Benchmark for ZrAgCu4 (F-43m)

Lattice constant a. Experiment gives 6.96 Å (polycrystal, X-ray powder diffraction). Calculations give 6.935 Å with r2SCAN and 6.905 Å with PBEsol.